Simulation summary

CaZnOS [P6₃mc], uniaxial [112̄0] strain of -0.75%
functional: r2SCAN
calculated energy band gap: 3.4 eV
observed: unstrained CaZnOS (P63mc): band gap 4.27 eV (powder, diffuse reflectance)